Calculated properties

A bismuth atom occupying a tungsten lattice site in triclinic WCuO4 (P-1) (1 out of 4) was studied in r²SCAN (remark: not the ground state), where its lattice constant a equals 4.645 Å, its lattice constant b equals 4.965 Å, its lattice constant c equals 5.742 Å, its mean distance from the doped site to its 6 nearest neighbours equals 2.120 Å and its change in volume per atom equals -1.024 %.
Within r²SCAN, orthorhombic Co3NbTi2(0 0 1) (Imma) (11.7 Å slab) is found to have a mean distance to the nearest neighbour of 2.482 Å, a distance between the film's outermost nuclei of 10.29 Å and a shortest distance between two atoms of 2.376 Å.
Within MS1, a molybdenum atom occupying a tungsten lattice site in tetragonal W2Ta (I4/mmm) (1 out of 18) is found to have a density of states within about 0.4 eV of the Fermi level of 0.412 states/eV per atom.
CsCl-type AlPd was studied in SOGGA, where its density of states within about 0.4 eV of the Fermi level equals 0.325 states/eV per atom.
A neutral Zn-on-Br antisite in a sheet of ZnBr2 (36-atom cell) was studied in HISS, where its calculated widest gap near the Fermi level equals 1.789 eV, its calculated gap between filled and empty levels equals 1.611 eV, its net spin moment of the cell equals 1 μB and its largest spin moment on one atom equals 0.131 μB.
Within GGA-PBEsol, a manganese atom occupying a chromium lattice site (site 2 of 2) in rhombohedral Cr4LaSe8 (R-3m) (1 out of 8) is found to have a substitution energy of 0.01 eV.
A neutral S vacancy (6-fold site) in Cs2BaSn2S4 (C2/m) (27-atom cell, from the pure elements) was studied in GGA-PBEsol, where its formation energy equals 2.19 eV.
Within GGA-PBEsol, neutral argon in an interstitial position in tetragonal Al4CoRh2 (P4/mmm) (28 atoms/cell) is found to have a density of states within about 0.4 eV of the Fermi level of 0.384 states/eV per atom.
Within HSE, a neutral arsenic-on-antimony antisite in triclinic La6Sb2AsTe3 (P-1) (36 atoms/cell) is found to have a density of states within about 0.4 eV of the Fermi level of 0.351 states/eV per atom.
The (11-20) surface of AlBN2 (R3m) (8.5 Å film) was studied in HSE, where its surface energy equals 1.27 J/m2.
Within r²SCAN, monoclinic Y2Sc2GeBiTe2 (P2/m) is found to have a density of states within about 0.4 eV of the Fermi level of 0.351 states/eV per atom, a shear modulus (Hill average) of 39.93 GPa, a Young's modulus (Hill average) of 99.00 GPa, an energy of mixing from Sc4GeBiTe2 and Y4GeBiTe2 in the P2/m structure of 40.19 meV/atom, a Poisson's ratio (Hill average) of 0.240 and a longitudinal speed of sound in a polycrystal of 4.368 km/s.
Within PBEsol+DMFT, an aluminum atom occupying an iron lattice site in hexagonal FeMnSi (P-62m) (doped with 16.7% aluminum) is found to have a largest lasting moment of a d shell in the paramagnet of 2.723 μB and a largest instantaneous moment of a d shell of 3.063 μB.
tetragonal CuGeP2(1 1 0) (I-42d) (7.5 Å slab) was studied in r²SCAN, where its work function equals 5.11 eV.
InBi3SSeTe4 (Cm) was studied in DFT-LDA, where its volume equals 29.7 Å³/atom.
Within r²SCAN, a carbon atom occupying an oxygen lattice site in scheelite VLuO4 (1 out of 16) is found to have a calculated widest gap near the Fermi level of 1.036 eV and a calculated gap between filled and empty levels of 1.036 eV. As measured, undoped VLuO4 (I41/amd) has a band gap of 3.76 eV (optical absorption).
rhombohedral Ni5Fe3 (R3m) was studied in r²SCAN, where its formation energy equals 0.01 eV/atom.
trigonal InHf2Ba3O9 (P-3m1) was studied in DFT-LDA, where its density of states within about 0.4 eV of the Fermi level equals 0.694 states/eV per atom.
Within GGA-PBEsol, the (101) surface of Co5Ga4Ge (P4/mmm) (11.1 Å film) is found to have a calculated band gap of 0.00 eV.
Within r²SCAN, Cu substituting for Ni in Ir4Ni (R-3m) (1 in 7) is found to have a lattice constant a of 2.700 Å, a lattice constant c of 32.32 Å, a mean distance from the doped site to its 12 nearest neighbours of 2.651 Å and a change in volume per atom of 0.210 %.
hexagonal Al5PdY3 (P-62m) was studied in HSE (remark: doubtful: it includes the strain energy of another functional's geometry), where its formation energy equals -0.78 eV/atom.
Within GGA-PBEsol, orthorhombic Ag2Pd (Pnma) is found to have a volume of 16.1 Å³/atom.
A tungsten atom occupying a gold lattice site in tetragonal Au2Ti (I4/mmm) (1 out of 18) was studied in SevenNet-0 (machine-learned potential), where its substitution energy equals 1.07 eV.
trigonal InAg3Mg2 (P-3m1) was studied in r²SCAN+D3(BJ)-ATM, where its formation energy equals -0.18 eV/atom.
cubic Cr(0 0 1) (Pm-3n) (10.7 Å slab) was studied in vdW-DF3-opt2, where its work function equals 5.07 eV. Experiment gives Cr (Im-3m) a work function of 4.5 eV (in vacuum).
Within HSE, monoclinic BaN3Cl (P21/m) is found to have a mean distance from Cl to its 16 nearest neighbours of 3.461 Å.
Au substituting for Ta in LaTaO4 (Cmc21) (1 in 4) was studied in r²SCAN, where its calculated widest gap near the Fermi level equals 1.685 eV and its calculated gap between filled and empty levels equals 1.685 eV.
Within r²SCAN, a bismuth atom occupying a tellurium lattice site (site 5 of 5) in monoclinic ordered Mg0.2Hg0.8Te (Cm) (1 out of 15) is found to have a lattice constant a of 15.43 Å, a lattice constant b of 4.625 Å, a lattice constant c of 11.34 Å, a mean distance from the doped site to its 4 nearest neighbours of 2.825 Å and a change in volume per atom of 0.272 %.
Within DFT-LDA, Cd2Zn3S3Se2 (R3m) is found to have a formation energy of -0.70 eV/atom.
A copper atom occupying an iron lattice site in rhombohedral Ni2Fe2Mn (R-3m) (1 out of 14) was studied in r²SCAN, where its lattice constant a equals 4.104 Å, its lattice constant c equals 12.22 Å, its mean distance from the doped site to its 8 nearest neighbours equals 2.457 Å and its change in volume per atom equals 0.058 %.
triclinic Pt2Mg5 (P-1) was studied in r²SCAN, where its lattice constant a equals 4.995 Å, its lattice constant b equals 7.462 Å and its lattice constant c equals 7.614 Å.
An antimony atom occupying a selenium lattice site (site 2 of 2) in monoclinic Se2S (P21) (1 out of 24) was studied in GW (G₀W₀@r²SCAN), where its calculated widest gap near the Fermi level equals 1.212 eV and its calculated gap between filled and empty levels equals 1.212 eV.
La substituting for Nb in Nb3S4 (P63/m) (1 in 12) was studied in GGA-PBEsol, where its substitution energy equals -0.12 eV.